Calculated properties

Task: estimate the LDA result for ordered Mo₀.₅W₀.₅Si₂ (space group Cmmm, #65) (remark: doubtful).
Answer: density of states N(E) averaged over approximately EF ± 0.2 eV 0.087 states/eV per atom

Task: estimate the PBEsol result for a (100)-oriented surface of CuW (space group P4/nmm, #129) (6.4 Å thick layer).
Answer: density of states N(E) averaged over approximately EF ± 0.2 eV 0.602 states/eV per atom

Task: estimate the r²SCAN result for a neutral Na vacancy in Na2MoO4 (space group Fd-3m) (28-atom cell).
Answer: total magnetization of the cell 1 Bohr magnetons and maximum local spin moment 0.113 Bohr magnetons

Q: What does PBE give for a sheet of Sn2SiGeSe2S6?
A: The EA is 5.67 eV.

Q: What does PBEsol give for a (100)-oriented surface of SnMg₂SiN₄ (space group I4̄, #82) (4.7 Å thick layer)?
A: The EA is 3.73 eV.

Task: estimate the TPSS result for rock-salt NaCl (space group Fm-3m).
Answer: V/N 22.9 Å³/atom
As measured, it has a volume of 22.43 Å³/atom (298 K, diffraction).

Task: estimate the r²SCAN result for a (100)-oriented surface of CrWSi₄ (space group C2/m, #12) (3.8 Å thick layer) (remark: doubtful).
Answer: electron work function 4.36 eV

Task: estimate the PBE result for a (110)-oriented surface of NbP (space group I4₁md, #109) (8.2 Å thick layer) (remark: doubtful: it includes the strain energy of another functional's geometry).
Answer: E_surf 2.21 J/m2

Q: What does PBE+D3(BJ) give for PbCsICl₂ (space group P4/mmm, #123)?
A: The heat of formation is -1.50 eV/atom.

Task: estimate the HSE06 result for a (100)-oriented surface of ordered Hf₀.₅Zr₀.₅O₂ (space group Cmmm, #65) (10.3 Å thick layer).
Answer: calculated Eg^dir 4.238 eV

Q: What does MACE-MPA-0 (machine-learned potential) give for SnTi₂GeO₈ (space group Immm, #71)?
A: The bulk modulus K is 187 GPa.

Q: What does PBEsol give for the (001) surface of BaAg2TiSe4 (space group I222) (8.4 Å film)?
A: The mean nearest-neighbour (NN) spacing is 2.549 Å, the distance between the top and bottom atomic planes of the slab is 7.118 Å and the minimum distance between any two atoms is 2.393 Å.

Q: What does PBE give for the Cl_Te defect in a sheet of WSeTe (1-in-12 replacement) (remark: doubtful)?
A: The total magnetization of the cell is 0.488 Bohr magnetons and the maximum local spin moment is 0.054 Bohr magnetons.

Q: What does HSEsol give for TiNiSi (space group F-43m)?
A: The calculated largest eigenvalue gap in the neighborhood of the Fermi level is 1.048 eV and the calculated occupied-unoccupied gap is 1.048 eV.

Task: estimate the LDA result for a (100)-oriented surface of CuBaTeF (space group P4/nmm, #129) (4.3 Å thick layer).
Answer: EA 2.86 eV

Q: What does PBEsol give for Sr4HfNb3O12 (space group P-1)?
A: The mean separation ⟨d⟩ between niobium and its 6 closest neighbors is 2.021 Å.